Computed values

isoferroplatinum (FePt3) (-1.6% (001) biaxial strain) was studied in DFT-LDA (remark: not the ground state), where its volume equals 13.8 Å³ per atom. In the lab, unstrained FePt3 (Pm-3m) shows a volume of 14.42 Å³/atom (diffraction). gallium hafnium zirconium nitride (GaHfZr2N4) [P2/m] was studied in HSE06 hybrid DFT, where its volume equals 11.3 Å³ per atom. Within BEEF-vdW, cesium barium zinc telluride (Cs2BaZn2Te4) [C2/m] is found to have a volume of 41.8 Å³ per atom. MgZn3O4 [Pm] was studied in rigid-ion Morse (force field), where its volume equals 11.7 Å³ per atom.